compound, space group, system, theory, remark, result, expt.
LaAgMo₂O₈, I4̄, at 20 GPa, HSE06, -, calculated smallest direct gap 3.181 eV, -
Sc₂RuCo₃, R3̄m, -, LDA, -, magnetization M 0.01 μB per atom, -
CuGa₂AsS₂, I4̄m2, -, N12, -, average volume per atom 19.7 Å3/atom, -
Y₂Si, R3̄m, -, LAK, -, average volume per atom 30.8 Å3/atom, -
β-BeO, -, -, HSE06, -, a 4.597 Å; c-axis lattice parameter 2.678 Å; mass density 2.935 g/cm^3; nearest-neighbor distance averaged over all atoms 1.612 Å; distance from beryllium to the closest atom in its first coordination shell 1.612 Å; maximum distance from Be to its first-shell neighbors 1.665 Å, "a = 4.75, c = 2.74 Å (β), density = 2.69 g/cm³ (β, tetragonal, theoretical density, high-temperature phase)"
KAgSe, P63/mmc, -, HSE06, -, calculated smallest direct gap 1.035 eV, -
Li₂GaVO₄, I4̄, -, r²SCAN, doubtful, hole conductivity effective mass (directional harmonic mean) 7.733 m_0, -
InI, Cmme, -, rVV10, -, calculated band gap 0.00 eV, -
NbFePt2, P4/mmm, on the lattice of NbZnPt2, GGA-PBEsol, -, calculated band gap 0.00 eV, -
Rb₂AgTlI₄, P2/m, -, LDA, without LO-TO splitting, top zone-centre optical mode 112 cm^-1, -
BaHfAs₂O₈, C2/m, -, HISS, -, calculated smallest direct gap 7.192 eV, -
ordered Cd₀.₅Hg₀.₅S₀.₅Se₀.₅, P3m1, -, GGA-PBEsol, -, average volume per atom 26.7 Å3/atom, -
NiPtO3, R-3, -, r²SCAN, -, CBM effective mass 3.00 m_0, -
InGa3P3As, Amm2, +0.5% uniaxial strain along [001], GGA-PBEsol, -, lowest ω_opt(Γ) (< 0 if imaginary) 56.58 cm^-1, -
Ta₂CoRu₅, I4/mmm, -, r2SCAN+SOC, -, density of electronic states g(E) within roughly 0.2 eV on either side of the Fermi level 1.053 states/eV per atom, -
SrCa3Ge4, Cm, -, LDA, -, density of electronic states g(E) within roughly 0.2 eV on either side of the Fermi level 0.427 states/eV per atom, -
AlGaTe₃, Cc, +2% biaxial strain in the (100) plane, HSE12s, -, calculated band gap 1.21 eV, -
ordered Ga₁.₅Al₁.₅BP₄, R3m, -, GGA-PBEsol, -, elastic constant C13 50.46 GPa; elastic constant C33 216.9 GPa; elastic constant C44 48.29 GPa; Poisson's ratio from the Hill-averaged bulk and shear moduli 0.258; HV (empirical estimate) 8.319 GPa; polycrystalline longitudinal sound velocity 7.254 km/s, -
L21 TiCo₂Ga, -, +1.5% biaxial strain in the (001) plane, LDA, -, average volume per atom 11.6 Å3/atom, unstrained TiCo2Ga (Fm-3m): volume = 12.47 Å³/atom (diffraction)
Fe3Co4Ge, P4/mmm, at 8 GPa, LDA, -, calculated band gap 0.00 eV, -
SrPbBr₂Cl₂, P4̄m2, -, r²SCAN, -, mass density 4.651 g/cm^3; nearest-neighbor distance averaged over all atoms 3.031 Å; a 5.091 Å; c-axis lattice parameter 7.239 Å; average distance d_avg from Cl to the 4 nearest atoms 3.127 Å; average distance d_avg from Br to the 4 nearest atoms 3.126 Å, -
A15 V₃Au, -, -2.4% biaxial strain in the (001) plane, r2SCAN+SOC, "doubtful: the average over energy may be far from the value at the Fermi level itself, and can even change the other way", density of electronic states g(E) within roughly 0.2 eV on either side of the Fermi level 1.585 states/eV per atom, -
KPtO₆I, P312, -, MACE-MPA-0+D3(BJ) (machine-learned potential), -, elastic constant C44 18.37 GPa; Poisson's ratio from the Hill-averaged bulk and shear moduli 0.278; polycrystalline longitudinal sound velocity 4.065 km/s; transverse sound velocity vt of the polycrystalline aggregate 2.255 km/s; elastic Debye temperature θD 299.2 K, -
LaCo2Ge2, I4/mmm, on the lattice of LaAu2Ge2, HSE06, -, calculated band gap 0.00 eV, -
CaCo₂SiGe, I4mm, -, optPBE-vdW, -, density of electronic states g(E) within roughly 0.2 eV on either side of the Fermi level 0.453 states/eV per atom, -
Ta₃MoGa₂C₂, P3m1, -, GGA-PBEsol, -, elastic constant C33 309.3 GPa; elastic constant C44 155.8 GPa; Poisson's ratio from the Hill-averaged bulk and shear moduli 0.262; polycrystalline longitudinal sound velocity 5.465 km/s; transverse sound velocity vt of the polycrystalline aggregate 3.106 km/s; elastic Debye temperature θD 429.0 K, -
CaC₂N₂Se₂, C2/c, +3.6% uniaxial strain along [010], optPBE-vdW, -, average volume per atom 19.4 Å3/atom, -
CaCdNH, P6₃mc, -, GGA-PBEsol, -, CBM effective mass 0.23 m_0, -
In₂GaNSb₂, P4̄m2, -, PET-OMat-S (machine-learned potential), without LO-TO splitting, top zone-centre optical mode 361 cm^-1, -
infinite-layer SrCuO₂, -, -, PBEsol+D3(BJ), -, calculated band gap 0.00 eV, "SrCuO2 (Cmcm): optical gap = 1.42 eV (roughly, for light polarised along the Cu–O chains, at 300 K, by optical absorption and photoreflectance, on a single crystal)"
TiRhAg, C2/c, -, GGA-PBEsol, -, density of electronic states g(E) within roughly 0.2 eV on either side of the Fermi level 0.517 states/eV per atom; VRH shear modulus G 41.86 GPa; aggregate Young's modulus Y (VRH) 116.5 GPa; Poisson's ratio from the Hill-averaged bulk and shear moduli 0.392; polycrystalline longitudinal sound velocity 4.987 km/s; transverse sound velocity vt of the polycrystalline aggregate 2.106 km/s, -
Rb₂SeCl₄I₂, I4/m, -, GGA-PBEsol, without LO-TO splitting, top zone-centre optical mode 259 cm^-1, -